Calculated properties

SCAN predicts that Co2Cu2Al in I4/mmm has a magnetic moment per atom of 0.6 Bohr magnetons per atom.
PBE predicts that ilmenite-type cobalt(II) titanate ((101̄0) plane strained biaxially by +3%) has a magnetic moment per atom of 0.6 Bohr magnetons per atom.
PBE+U predicts that AlW2VO8 in P2/c has a magnetic moment per atom of 0.0 Bohr magnetons per atom.
WC+U predicts that manganese(II) sulfide in R3̄m, rhombohedral has a magnetic moment per atom of 0.0 Bohr magnetons per atom.
HSEsol predicts that a nanosheet of copper(II) chloride (isotropic in-plane strain of +1%) has a magnetic moment per atom of 0.3 Bohr magnetons per atom.
PBE+U predicts that Sr₂FeO₃F in P4/nmm, tetragonal has a magnetic moment per atom of 0.0 Bohr magnetons per atom.
LDA gives CoAgCu in Imm2, orthorhombic (at p = 6 GPa) a magnetic moment per atom of 0.5 Bohr magnetons per atom.
PBEsol predicts that Cu₆FeGeS₈ in F4̄3m, cubic (at p = 5 GPa) has a magnetic moment per atom of 0.1 Bohr magnetons per atom.
PBE gives strontium manganite in P6₃/mmc, hexagonal (at the lattice parameters of BaMnO₃) a magnetic moment per atom of 0.6 Bohr magnetons per atom.
PBE+U gives K₂Fe₄Zn₂O₇ in P4₂/mnm, tetragonal a magnetic moment per atom of 0.0 Bohr magnetons per atom.
r²SCAN gives KFeTiF₆ in Imma, orthorhombic a magnetic moment per atom of 0.6 Bohr magnetons per atom.
PBE gives LaMnZn2 in P4/mmm (-2.25% biaxial strain in the (001) plane, other dimensions held) a magnetic moment per atom of 0.8 Bohr magnetons per atom.
LDA gives O'3-sodium nickel oxide ((001) plane strained biaxially by -3.6%) a magnetic moment per atom of 0.2 Bohr magnetons per atom.
PBEsol predicts that Nd2O2Te in P-3m1 has a magnetic moment per atom of 1.2 Bohr magnetons per atom.
r²SCAN gives a sheet of CoPd5Br2 (on the lattice of CoPd5I2) a magnetic moment per atom of 0.5 Bohr magnetons per atom.
LDA predicts that NdAlGe in I41md (-1.2% biaxial strain in the (001) plane) has a magnetic moment per atom of 1.2 Bohr magnetons per atom. As measured, unstrained NdAlGe (tetragonal LaPtSi type, I41md) has a saturation moment per atom of 0.9367 μB (1.8 K, high-field magnetisation).
PBE gives W10RuNi4 in P42/mnm a magnetic moment per atom of 0.0 Bohr magnetons per atom.
r²SCAN gives Cd₃MnO₄ in Pm3̄m, cubic (uniaxial [001] strain of -4.5%) a magnetic moment per atom of 0.0 Bohr magnetons per atom.
PBE gives a nanosheet of MnPTe₃ a magnetic moment per atom of 0.3 Bohr magnetons per atom.
PBEsol gives Fe6PtCo in P4/mmm a magnetic moment per atom of 2.3 Bohr magnetons per atom.
RPBE gives MnFePd₃Ni₃ in Amm2, orthorhombic ((001) plane strained biaxially by +1.5%) a magnetic moment per atom of 1.2 Bohr magnetons per atom.
r²SCAN predicts that LuCr₃Fe₄O₁₂ in C2/m, monoclinic has a magnetic moment per atom of 0.1 Bohr magnetons per atom.
revTPSS gives Mn2AgZn in P4/mmm (remark: not the ground state) a magnetic moment per atom of 1.8 Bohr magnetons per atom.
PBEsol predicts that BaMnO3 in P63mc (+1.5% biaxial strain in the (0001) plane, other dimensions held) has a magnetic moment per atom of 0.6 Bohr magnetons per atom.